Simulation summary

Q: What does r2SCAN meta-GGA give for Rh (P63/mmc)?
A: The calculated Eg is 0.0 eV.
In experiments on Rh (Fm-3m), the band gap is 0 eV (a metal, no gap).

Task: estimate the HSE06 hybrid DFT result for Al2In2PAsSb2 (Cm) (uniaxial strain ∥ [100]: -0.5%).
Answer: calculated Eg 0.4 eV

Task: estimate the rVV10 result for InSeH (P-1) (in the AuSeH lattice) (remark: without LO-TO splitting).
Answer: highest phonon wavenumber at q = 0 (without LO–TO splitting) 3976 cm^-1

Q: What does MACE-MPA-0 (machine-learned potential) give for Rb2TlInO4 (P2/m)?
A: The shear modulus (VRH average) is 31.93 GPa, the aggregate Young's modulus Y (VRH) is 83.44 GPa, the isotropic Poisson ratio (VRH) is 0.307, the longitudinal sound speed in the polycrystalline material is 4.095 km s⁻¹, the aggregate shear-wave velocity VS is 2.162 km s⁻¹ and the Debye temperature ΘD from the average sound velocity is 280.8 K.

Task: estimate the DFT (PBEsol) result for SrAcGaO4 (I4mm).
Answer: low-frequency dielectric constant 24

Q: What does r2SCAN meta-GGA give for Sr2Sc2Si2O (I4/mmm)?
A: The atomic volume is 23 Å^3/atom.

Task: estimate the PBEsol+DMFT result for Fe2Pd3Zn (P4/mmm).
Answer: largest persistent d-electron local moment in the paramagnet 2.818 μ_B and largest instantaneous d-shell moment m_inst 2.943 μ_B

Task: estimate the vdW-DF2 result for Mg3PBr3 (Pm).
Answer: Debye temperature ΘD from the average sound velocity 201.8 K